With AM05, we obtain for ordered PbHf₀.₅Ti₀.₅O₃ [P4mm] (under biaxial strain of +0.75% in the (100) plane) an electron effective mass of 0.50 m₀.
Calculations on Mg4SSeTe2 [P1] with r²SCAN+D4 yield an electron effective mass of 0.27 m₀.
Calculations on ilmenite NiTiO₃ [R3̄] (+2.4% strain along the [11̄00] axis, no transverse cell relaxation) with DFT-PBE (remark: doubtful) yield an electron effective mass of 2.67 m₀.
Calculations on ordered In₀.₂Ga₀.₄Al₀.₄N [R3m] (under biaxial strain of -2.4% in the (112̄0) plane) with DFT-PBEsol yield an electron effective mass of 0.20 m₀.
Calculations on Mg₂CrSeO₈ [Amm2] (cell parameters taken from Mg₂CrWO₈) with DFT-PBEsol yield an electron effective mass of 2.84 m₀.
With r²SCAN+rVV10, we obtain for ordered Ge₀.₅Si₀.₅O₂ [C222₁] an electron effective mass of 0.59 m₀.
Calculations on ordered Ba₀.₅Sr₀.₅Zr₀.₅Ti₀.₅O₃ [Pmm2] with DFT-PBEsol (remark: doubtful: the result may have an error that comes from the set-up or the analysis) yield an electron effective mass of 0.62 m₀.
Calculations on Zr₂N₂O [I4/mmm] with DFT-PBE (remark: doubtful) yield an electron effective mass of 0.34 m₀.
With r²SCAN+D3(BJ)-ATM, we obtain for ordered Ga₀.₅Al₀.₅P₀.₂₅As₀.₇₅ [P4̄m2] (under biaxial strain of -1% in the (001) plane) an electron effective mass of 0.33 m₀.
With MS2, we obtain for CSiO₄ [C2] an electron effective mass of 0.56 m₀.
Calculations on Lu₃AlO₆ [Pm] with DFT-PBEsol yield an electron effective mass of 0.34 m₀.
Calculations on TiO₂ [Fm3̄m] (cell parameters taken from ZrO₂) with PW91 yield an electron effective mass of 0.99 m₀. In the lab, unstrained TiO2 (anatase, I41/amd) shows an electron mass of 1 m_e (single crystal).
With DFT (LDA), we obtain for PbCd₄S₄Se [I4̄m2] an electron effective mass of 0.19 m₀.
Calculations on wurtzite InP [P63mc] with PBE+D4 yield an electron effective mass of 0.05 m₀. When InP (P63mc) is measured, the electron mass is 0.078 m_e (nanostructure, along c, magneto-photoluminescence up to 29 T).
With DFT-PBEsol, we obtain for a sheet of SnBiSbTe4 (+2% uniaxial strain in its plane, at right angles to a shortest lattice vector) an electron effective mass of 0.11 m₀.
Calculations on Ta₂O₅ [Cmmm] (-1.5% strain applied along the [100] axis) with DFT (r2SCAN) (remark: doubtful) yield an electron effective mass of 0.44 m₀.
Calculations on Rb2NiF6 [Fm-3m] (+3% biaxial strain in the (001) plane) with DFT (r2SCAN) (remark: doubtful) yield an electron effective mass of 3.63 m₀.
Calculations on ScGe₂SbS₅ [P3m1] with GLLB-SC yield an electron effective mass of 0.75 m₀.
With PBE+D3(BJ), we obtain for GeF₄ [I4/mmm] (under 2 GPa pressure) an electron effective mass of 0.67 m₀.
Calculations on ordered Na₀.₅Li₀.₅S [P3m1] (under biaxial strain of +0.5% in the (0001) plane) with DFT-PBEsol (remark: doubtful: the differences between the cells may be largely numerical noise or rounding) yield an electron effective mass of 0.52 m₀.
Calculations on Sc₆Se₂Te₇ [C2/m] with DFT (LDA) (remark: doubtful) yield an electron effective mass of 0.54 m₀.
Calculations on ordered Sn₀.₇₅Si₀.₂₅O₂ [R3̄] with DFT (LDA) yield an electron effective mass of 0.18 m₀.
Calculations on ordered In₀.₁₂₅Ga₀.₈₇₅Se₀.₈₇₅S₀.₁₂₅ [P3m1] with PBE+D3(BJ) yield an electron effective mass of 0.11 m₀.
With DFT-PBE, we obtain for YScSi₂O₇ [C2] (under biaxial strain of -0.75% in the (001) plane) an electron effective mass of 2.07 m₀.
Calculations on ordered Hf₀.₇₅Zr₀.₂₅S₂ [P4̄m2] with vdW-DF-cx yield an electron effective mass of 0.48 m₀.
Calculations on BaCu₂O₂ [I4₁/amd] (under biaxial strain of -4.5% in the (100) plane) with mBJ yield an electron effective mass of 0.39 m₀.
With DFT-PBE, we obtain for YLaAl₂O₆ [P3̄m1] an electron effective mass of 0.40 m₀.
With DFT-PBE, we obtain for Lu₂ZnS₄ [Fd3̄m] an electron effective mass of 0.22 m₀.
Calculations on a two-dimensional structure of ordered GeS₀.₅Se₀.₅ (in-plane strain: +2.4%, biaxial) with DFT (LDA) (remark: doubtful) yield an electron effective mass of 0.22 m₀.
With DFT (r2SCAN), we obtain for ordered ZnGe₀.₂₅Si₀.₇₅N₂ [P4̄] (under biaxial strain of +1.6% in the (110) plane) an electron effective mass of 0.28 m₀.
Calculations on Ba2CdGe2O7 [P-421m] (on the lattice of Ba2ZnGe2O7) with AM05 yield an electron effective mass of 0.38 m₀.
With DFT-PBE, we obtain for ordered OsGe₀.₂₅Si₀.₇₅ [R3] (under biaxial strain of +1.5% in the (112̄0) plane) (remark: doubtful) an electron effective mass of 1.73 m₀.